[r2SCAN] magnesium orthotitanate [Pbam] (remark: without LO-TO splitting): top zone-centre optical mode = 731 cm^-1; vs experimental value: Mg2TiO4 (alloy, Fd-3m): highest zone-centre phonon 728 cm⁻¹ (Raman spectroscopy)